Computed values

Within r2SCAN, La3Si5 (P-62c, #190) is found to have an atomic volume of 23.6 Å³ per atom.

Within HSE06, AgMnAs2O7 (C2, #5) is found to have an atomic volume of 12.6 Å³ per atom.

Within r2SCAN+rVV10, Li2SiO3 (100) (Cmc2_1, #36) is found to have a surface energy γ of 0.81 J/m2.

Within r2SCANh, zinc-blende ZnS (F-43m, #216) is found to have an atomic volume of 19.6 Å³ per atom. As measured, it has a volume of 19.84 Å³/atom (diffraction).

Within r2SCAN0, NaBaP3O9·3H2O (P-1, #2) is found to have a net magnetic moment μ of 0.00 Bohr magnetons per atom.

Within HSE06, Cd2Ge2As3P (C2, #5) is found to have a ΔH_f of -0.14 eV/atom.

Within rev-vdW-DF2, GeTe2 (Ibam, #72) is found to have a ΔH_f of 0.06 eV/atom.

Within r2SCAN, the (111) surface of antiperovskite Ti3InC (Pm-3m) is found to have an E_vac − E_F of 4.67 eV.

BaMnF5 (P2_12_12_1, #19) was studied in the RPA on the spins' coupling (on r2SCAN+U's orbitals) (remark: too small to rank the orders), where its RPA energy gain of ferromagnetic over antiparallel alignment equals -1 meV per magnetic atom.

Within HSE06, BeCdSi2P4 (I-42m, #121) is found to have a calculated minimum vertical gap between the valence and conduction bands of 1.47 eV.

MnF4 (I4_1/a, #88) was studied in r2SCAN+U, where its K_0 equals 28 GPa.

Within r2SCAN, Mn2CoRhAs2 (Pm, #6) is found to have a shear modulus of 59 GPa and a Young's modulus (Y) of 151 GPa.